DFT results

- ordered MgSe₀.₅Te₀.₅ (P3m1): DFT-HSE06 calculated smallest valence-to-conduction band gap at the same k-point 2.626 eV
- LuScAs₂O₈ (I4̄m2), +3% shear strain between [001] and [100]: DFT-r2SCAN calculated smallest valence-to-conduction band gap at the same k-point 4.652 eV
- ordered Cd₀.₂₅Hg₀.₂₅Zn₀.₅S (I4̄2m): DFT-r2SCAN calculated smallest valence-to-conduction band gap at the same k-point 1.405 eV
- Ag₄TiTe₄ (I4̄2m), -4.5% biaxial strain in the (110) plane: HISS+SOC calculated smallest valence-to-conduction band gap at the same k-point 1.959 eV, strain energy 26.82 meV/atom, mean in-plane stress (negative in compression) -3.430 GPa
- Al₂BPAs₂ (P3m1): DFT-HSE06 calculated smallest valence-to-conduction band gap at the same k-point 1.127 eV
- mercury(II) selenide (P3₂21), -2.25% uniaxial strain along [1-100], other dimensions held: DFT-HSE06 calculated smallest valence-to-conduction band gap at the same k-point 2.018 eV; vs expt.: unstrained HgSe (F-43m): band gap 0.0 eV (zero-gap material)
- Rb₄HCl₂Br (P2/m), -1% uniaxial strain along [100]: DFT-PBEsol calculated smallest valence-to-conduction band gap at the same k-point 3.662 eV
- Cs2Na2HgAs2 (R-3m): DD-r2SCANH calculated smallest valence-to-conduction band gap at the same k-point 1.855 eV
- silver(I) metaphosphate (C2/m): GW (G₀W₀@HSE06) calculated smallest valence-to-conduction band gap at the same k-point 2.831 eV
- ordered LiSr₀.₅Ca₀.₅Bi (P3̄m1): DFT-PBEsol calculated smallest valence-to-conduction band gap at the same k-point 0.587 eV
- ScBiSbInO6 (R3), at 2 GPa: DFT-HSE06 calculated smallest valence-to-conduction band gap at the same k-point 4.197 eV
- B₃N₂As (C222): evGW@r2SCAN calculated smallest valence-to-conduction band gap at the same k-point 1.983 eV
- In2SnI4 (C2/m), at 0.5 GPa: DFT-r2SCAN calculated smallest valence-to-conduction band gap at the same k-point 1.192 eV
- ordered CdIn₀.₅Ga₁.₅O₄ (R3̄m), on the lattice of Zn2InGa3O8: DFT (LDA) calculated smallest valence-to-conduction band gap at the same k-point 1.891 eV
- Sc₂AlN₃ (I4/mmm): vdW-DF-C09 calculated smallest valence-to-conduction band gap at the same k-point 0.309 eV
- Y2S2Se (Immm), on the lattice of Sc2S2Se: TASK calculated smallest valence-to-conduction band gap at the same k-point 2.812 eV
- Na₂ScBO₄ (I4̄): DFT-HSE06 calculated smallest valence-to-conduction band gap at the same k-point 5.866 eV
- Cd₂HfO₄ (C2/m), +1.5% biaxial strain in the (001) plane: DD-RSH-CAM calculated smallest valence-to-conduction band gap at the same k-point 4.298 eV
- ordered In₀.₄Ga₀.₆As₀.₂P₀.₈ (Imm2): DFT-HSE06 calculated smallest valence-to-conduction band gap at the same k-point 1.588 eV, directional harmonic mean hole mass ⟨1/m_h*⟩⁻¹ 0.209 m_0
- LuAgS₂ (C2): DFT-r2SCAN calculated smallest valence-to-conduction band gap at the same k-point 2.611 eV
- skippenite (Bi₂Se₂Te): HSE06+D3(BJ) calculated smallest valence-to-conduction band gap at the same k-point 1.037 eV; vs expt.: Bi2Se2Te (alloy, R-3m): band gap 0.25 eV (ARPES at 10-80 K)
- Ba4PbO5 (I4), +2% biaxial strain in the (001) plane: TPSS calculated smallest valence-to-conduction band gap at the same k-point 2.773 eV
- CsTlIn₂I₄ (P2/m), +1% uniaxial strain along [010]: DFT-HSE06 calculated smallest valence-to-conduction band gap at the same k-point 2.752 eV
- tricalcium dinitride (P3̄m1): DFT-HSE06 calculated smallest valence-to-conduction band gap at the same k-point 2.928 eV; vs expt.: Ca3N2 (α, anti-bixbyite, Ia-3): band gap 1.55 eV
- ordered GaP₀.₂As₀.₈ (I4̄m2): DFT-PBEsol calculated smallest valence-to-conduction band gap at the same k-point 0.663 eV; vs expt.: GaP0.2As0.8 (alloy, F-43m): band gap 1.62 eV (300 K)
- Pb₃GeS₄ (Amm2), on the lattice of Pb3SnS4: DFT-HSE06 calculated smallest valence-to-conduction band gap at the same k-point 1.693 eV
- ordered Ga₀.₅Al₀.₅N (Pmm2): r2SCAN-L calculated smallest valence-to-conduction band gap at the same k-point 2.744 eV
- KMg₂Cd₂P₃ (R3̄m), on the lattice of KMg2Cd2As3: DFT-HSE06 calculated smallest valence-to-conduction band gap at the same k-point 1.174 eV
- Sc₂SSe₂ (R3̄m): DFT (LDA) calculated smallest valence-to-conduction band gap at the same k-point 1.709 eV
- MgZn₂Te₃ (P4̄m2): BEEF-vdW calculated smallest valence-to-conduction band gap at the same k-point 1.314 eV
- HP-bismuth sesquioxide (P31c), -1.6% biaxial strain in the (0001) plane: GW (G₀W₀@r2SCAN) calculated smallest valence-to-conduction band gap at the same k-point 2.430 eV; vs expt.: unstrained Bi2O3 (β, tetragonal, P-421c): band gap 2.58 eV
- Fr2KYI6 (Fm-3m), on the lattice of Fr2KYBr6: DFT-HSE06 calculated smallest valence-to-conduction band gap at the same k-point 4.126 eV